Computed values

| formula | space group | system | method | remark | mean atomic volume [Å³/atom] | measured |
|---|---|---|---|---|---|---|
| Ti3Co7 | C2/m | - | PBEsol | - | 11.3 | - |
| SrTiH4 | R-3m, no. 166 | - | optB88-vdW | - | 10.7 | - |
| Zr2Cu3Ga | Fmmm, no. 69 | - | r2SCAN | - | 15.8 | - |
| TiV4W | F-43m | - | HSE06 | - | 14.1 | - |
| Ti4Ta4TeSe3 | I4mm, no. 107 | - | HSE06+D3(BJ) | - | 17.5 | - |
| Fe2CoPt2Ni3 | Pmmm, no. 47 | under an applied pressure of 16 GPa | EAM (force field) | - | 10.9 | - |
| Pt8Li | I4/mmm, no. 139 | - | MACE-MPA-0 (machine-learned potential) | - | 15.2 | - |
| Ba6Bi3N2 | I4/mmm, no. 139 | uniaxial strain ∥ [110]: +2% | PET-MAD-S 1.6 (machine-learned potential) | - | 38.0 | - |
| Ru2Co3Ag3 | Pmm2 | - | PBEsol | - | 13.8 | - |
| Hf2VS6 | R-3, no. 148 | under an applied pressure of 3 GPa | rev-vdW-DF2 | - | 19.0 | - |
| Rh3VAs4 | Pm, no. 6 | - | r2SCAN | - | 15.7 | - |
| SrWF6 | Fm-3m | started as Fm-3m | PET-MAD-S 1.6 (machine-learned potential) | - | 21.2 | - |
| Ag2VPO6 | C2/m, no. 12 | - | HSE06 | - | 12.6 | volume = 12.33 Å³/atom (diffraction) |
| BaSrPbRuO6 | F-43m | - | r2SCAN | not the ground state | 14.6 | - |
| RuAgF6 | R-3, no. 148 | uniaxial strain ∥ [0001]: -1.2% | PBEsol | - | 14.7 | - |
| Ba2CaCu2Tl2O8 | I4/mmm, no. 139 | under an applied pressure of 4 GPa | SG4 | - | 13.9 | Ba2CaCu2Tl2O8 (I4/mmm) at ambient pressure: volume = 14.52 Å³/atom (diffraction) |